PBEsol run on hawleyite (CdS), (110) surface, 6.2 Å film finished: E_vac − E_CBM = 4.1 eV; vs experiment: CdS (P63mc): electron affinity = 4.5 eV
PBEsol run on AuAg (space group Pmmn, #59) finished: a = 2.859 Å, b-axis lattice constant = 4.082 Å, unit-cell parameter c = 5.751 Å, density = 15.08 g/cm3, average nearest-neighbor distance ⟨dNN⟩ = 2.859 Å, minimum nearest-neighbour distance = 2.859 Å
LDA run on ZrTe2 (space group P-3m1) finished: DOS near EF (about ±0.2 eV) = 0.332 states/eV per atom, average Fermi velocity = 5.386 10⁵ m/s
PBEsol run on ordered InP0.5Sb0.5 (space group R3m, #160), substitutional Sn impurity at the Sb site (Sn_Sb), 1 in 7 finished: a = 4.352 Å, unit-cell parameter c = 21.79 Å, avg. dopant–NN distance (4 neighbors) = 2.739 Å, lattice volume change on a per-atom basis = -0.211 %
HSE06@PBE run on BaSrF4 (space group R-3m), (11-20) surface, 4.3 Å film finished: calculated direct gap Eg,dir = 7.733 eV
PBE run on HfZr2N3 (001) (space group Immm, #71), 4.9 Å film finished: average nearest-neighbor distance ⟨dNN⟩ = 2.218 Å, distance between the top and bottom atomic planes of the slab = 3.055 Å, minimum nearest-neighbour distance = 2.210 Å
WC run on alpha-cristobalite SiO2 (001), 8.9 Å film (remark: doubtful: it includes the strain energy of another functional's geometry) finished: surface energy σ = 2.0 J m⁻²; vs experiment: SiO2 (phase not stated): mean surface energy = 0.287 J/m²
MACE-MPA-0 (machine-learned potential) run on ordered Hf0.5Zr0.5O2 (010) (space group Pc, #7), 10.1 Å film finished: surface energy σ = 1.5 J m⁻²
HSE03 run on ordered NaCl0.5Br0.5 (11-20) (space group R-3m, #166), 10.4 Å film finished: valence band maximum below the vacuum level = 6.8 eV
WC run on SrPbTi2O6 (space group Pmm2), N substituting for O (site 2 of 4), 8.33% N finished: net μ_spin per cell = 1 Bohr magnetons, highest spin moment of any atom = 0.219 Bohr magnetons
PBE run on Ag3AsSe4 (space group I-42m), Hg substituting for Ag (site 1 of 2), 1 in 12 (remark: doubtful: it includes the strain energy of another functional's geometry) finished: substitution energy = -0.1 eV
PBEsol run on Al4Zr2C5 (space group R-3m, #166), neutral C-site vacancy (V_C) (next to 5 Al), 33-atom cell finished: DOS near EF (about ±0.4 eV) = 0.086 states/eV per atom
PET-MAD-S 1.6 (machine-learned potential) run on Zn3Cd5S4Se2Te2 (space group Cm) finished: shear modulus (VRH average) = 19.08 GPa, aggregate Young's modulus Y (VRH) = 51.16 GPa, Γ-point frequency of the computational cell's topmost phonon branch = 289.2 cm-1, energy relative to the composition-weighted average of Cd4S2SeTe and Zn4S2SeTe in their Pm forms = 7.470 meV atom⁻¹, Poisson's ratio νH in the Hill approximation = 0.340, longitudinal sound speed in the polycrystalline material = 3.906 km s⁻¹
vdW-DF-cx run on CdCl2 (space group R-3m, #166) finished: V/N = 25 Å³ per atom; vs experiment: volume = 24.94 Å³/atom (diffraction)
MACE-MPA-0 (machine-learned potential) run on ordered CsAuI2.5Cl0.5 (space group I4mm, #107) finished: formation enthalpy = -0.9 eV atom⁻¹
PBE run on ordered In0.25Ga0.5Al0.25Sb0.25As0.75 (space group Cm, #8) finished: density = 4.905 g/cm3, average nearest-neighbor distance ⟨dNN⟩ = 2.526 Å, a = 14.02 Å, b-axis lattice constant = 4.219 Å, unit-cell parameter c = 7.296 Å, conventional unit-cell parameter β = 100.0 °
PBEsol run on MnP-type PdSi (space group Pnma) finished: a = 5.545 Å, b-axis lattice constant = 3.452 Å, unit-cell parameter c = 6.077 Å; vs experiment: a = 5.599, b = 3.381, c = 6.133 Å (diffraction, on the paper's own axes)
r2SCAN run on cooperite (PtS) finished: calculated direct gap Eg,dir = 0.651 eV; vs experiment: optical gap = 0.8 eV (300 K, direct)
r2SCAN run on MoO2 (space group Fd-3m), (001) surface, 8.1 Å film finished: calculated direct gap Eg,dir = 0.262 eV
PBE+D3 run on fluorite-type AuGa2 (110), 11.0 Å film (remark: doubtful: it includes the strain energy of another functional's geometry) finished: surface energy σ = 1.0 J m⁻²
LDA run on B3N2P (space group P3m1, #156) (remark: doubtful: it includes the strain energy of another functional's geometry) finished: formation enthalpy = -0.7 eV atom⁻¹
PBEsol run on PtAu (11-20) (space group P-6m2, #187), 4.2 Å film finished: surface energy σ = 1.8 J m⁻²
r2SCAN run on SrAg2Hg (space group Cmcm, #63) finished: DOS near EF (about ±0.2 eV) = 0.390 states/eV per atom
PBEsol run on Cu3Al2 (space group C2/m, #12) finished: minimum nearest-neighbour distance = 2.517 Å
LDA run on Ge3Si3P4As2 (space group Cm, #8), ultrathin sheet, 1 layer (remark: doubtful) finished: valence band maximum below the vacuum level = 5.7 eV
MACE-MPA-0 (machine-learned potential) run on Mg2CdPr (space group Fm-3m, #225) finished: shear modulus (VRH average) = 27.50 GPa, aggregate Young's modulus Y (VRH) = 67.68 GPa, stiffness matrix element C11 = 68.76 GPa, stiffness matrix element C12 = 28.42 GPa, stiffness matrix element C44 = 33.85 GPa, Γ-point frequency of the computational cell's topmost phonon branch = 214.0 cm-1
PBEsol run on chalcopyrite CuInSe2 (space group I-42d), under +1.5% of biaxial strain in the (001) plane finished: calculated highest occupied to lowest unoccupied eigenvalue gap = 0.031 eV
RPBE run on Mg3Al2O6 (space group R3m, #160), neutral Mg-site vacancy (V_Mg) (site 2 of 3), 44-atom cell, from the pure elements (remark: doubtful: it includes the strain energy of another functional's geometry) finished: formation energy = 7.9 eV
PBEsol run on MgScAlO4 (space group R3m) finished: V/N = 11 Å³ per atom
PBE run on ordered Sn0.5Si0.5O2 (010) (space group Cmmm, #65), 9.6 Å film finished: calculated electronic band gap = 1.5 eV
rVV10 run on TlGa3Ge4Te4 (space group P1) finished: a = 4.210 Å, b-axis lattice constant = 7.285 Å, unit-cell parameter c = 12.08 Å
rev-vdW-DF2 run on TiNbSi4 (space group Amm2, #38) (remark: doubtful: it includes the strain energy of another functional's geometry) finished: formation enthalpy = -0.5 eV atom⁻¹